Calculated properties

| Compound | Symmetry | Case | lab value | Functional | Remark | Result |
|---|---|---|---|---|---|---|
| GaInN2 | I-42d | (0 0 1) surface, terminated by half a plane of N over InGa | - | r2SCAN | - | surface energy σ 2.7 J/m2 |
| Ga4CdAs4S | R3m | silicon at the gallium position, Wyck. 3a, frac. coords. 0 0 0.4, most defect-favoring growth limit | - | r2SCAN with HSE06 band edges | - | defect formation energy E^f for a mid-gap Fermi level 0.06 eV |
| AlAgTeSe | I2_12_12_1 | (1 1 0) surface, terminated by Se over AgAl, from the bulk band edges | - | r2SCAN+rVV10 | - | VBM depth below vacuum 5.8 eV |
| beta-Ca2SiO4 | P2_1/c | interstitial hydrogen, growth conditions most conducive to defect formation | - | r2SCAN with HSE06 band edges | - | defect formation energy E^f for a mid-gap Fermi level 1.44 eV |
| BGO (Bi4Ge3O12) | - | nickel at the germanium position | - | r2SCAN with HSE06 band edges | further charges may be stable | number of unpaired electrons in the +1 charge state 5; number of unpaired electrons in the 0 charge state 4; number of unpaired electrons in the -1 charge state 3; number of unpaired electrons in the -2 charge state 2; number of unpaired electrons in the -3 charge state 1; number of unpaired electrons in the -4 charge state 0.00 |
| rhombohedral BiAlO3 | R3c | F on O's site, in the growth that favours it most | - | r2SCAN with HSE06 band edges | further charges may be stable | formation energy at the VBM for charge state +1 -1.98 eV; formation energy at the VBM for charge state 0 2.03 eV; formation energy at the VBM for charge state -1 6.71 eV |
| ferroelectric orthorhombic HfO2 | - | carbon at the oxygen position adjacent to nitrogen at the oxygen position | - | HSE06 | - | total magnetic moment in charge state +3 0 Bohr magnetons; total magnetic moment in charge state +1 0 Bohr magnetons; total magnetic moment in charge state 0 1 Bohr magnetons; total magnetic moment in charge state -1 0 Bohr magnetons; total magnetic moment in charge state -3 0 Bohr magnetons |
| CdMgTe2 | Pm | (1 0 1) surface, terminated by MgTe (out of CdMgTe2) over CdMgTe2, from the bulk band edges | - | r2SCAN+rVV10 | - | electron affinity 3.3 eV |
| α-GeTe | R3m | interstitial ruthenium | - | r2SCAN+rVV10 with HSE06 band edges | - | zero-phonon line for hole capture in charge state -1 0.37 eV; relaxation energy E_rel (hole capture, initial charge -1) 0.14 eV; mean phonon energy ħω for hole capture at q = -1 12 meV; Huang–Rhys factor S (lower bound, hole capture, q = -1) 11.4; classical barrier ΔEb for non-radiative hole capture in the -1 charge state 0.09 eV; luminescence peak if a centre of charge -1 captures a hole radiatively 0.23 eV |
| Sb2AsS2 | C2/m | (2 0 -1) surface, terminated by Sb over SbAsS, from the bulk band edges | - | HSE06 | - | VBM depth below vacuum 4.5 eV |
| Dy2Be2GeO7 | P-421m | (101) surface, ending in Dy over O | - | r2SCAN | 4f levels left out | occupied surface-state energy referenced to the valence band top 0.77 eV; average surface stress (fxx + fyy)/2 (positive in tension) -0.2 N/m |
| AuLaO3 | Pbcm | - | volume = 15.02 Å³/atom (diffraction) | r2SCAN | - | average volume per atom 15 Å3/atom |
| Sb2S3 | C2/m | (1 0 0) surface, terminated by S over SbS, from the bulk band edges | - | r2SCAN+rVV10 | - | electron affinity 4.3 eV |
| CdHg2MgTe4 | I-42m | lanthanum at the mercury position | - | r2SCAN+rVV10 with HSE06 band edges | - | (+/0) donor level above the valence band 1.11 eV; (+/0) donor level below the conduction band 0.01 eV |
| Al3Ca3SbSi2O14 | P321 | (10-10) surface, terminated by O over Ca | - | r2SCAN | - | perpendicular relaxation of the outermost oxygen atoms away from the slab's central plane -0.10 Å |
| Sr3Ga4O9 | P-1 | Ga on Sr's site, site 2i at 0.31 0.21 0.46, in the growth that favours it most | - | r2SCAN with HSE06 band edges | - | formation energy at the VBM for charge state +1 -1.64 eV; formation energy at the VBM for charge state -1 5.89 eV |